First-principles data

According to r²SCAN, CsNiO2 (C2/m) has an elastic shear modulus of 13 GPa and a Young modulus of 36 GPa.

According to r²SCAN, the (110) Heusler Co$_{2}$TiSn surface has a specific surface energy of 2.01 J m⁻².

At the r²SCAN level, CuGaSi$_{2}$ (No. 164) shows a ΔE$_{f}$ of 0.00 eV atom⁻¹.

At the r²SCAN level, a (112̄2)-oriented ErNi₄B surface (#191) (spin-unpolarized) shows a specific surface energy of 2.19 J m⁻².

At the r²SCAN level, CuScCr4S8 (F-43m) shows a K$_{0}$ of 92 GPa.

According to r²SCAN, Ti$_{4}$CrC$_{5}$ (No. 87) has an average volume per atom of 9.8 Å³/atom.

According to r²SCAN, the (331) LiMnAs surface (No. 216) has a specific surface energy of 0.76 J m⁻².

According to HSE06, BiTaO$_{4}$ (No. 52) has a calculated E$_{g}$^dir of 4.57 eV, a mass per unit volume of 9.04 g/cm^3 and an E$_{hull}$ (compound itself excluded from the hull) of -34 meV per atom. Experiment gives BiTaO4 (phase not stated) a density of 9.149 g/cm³ (from XRD lattice parameters). Experiment gives BiTaO4 (P-1) a band gap of 3.06 eV (powder, UV-vis diffuse reflectance).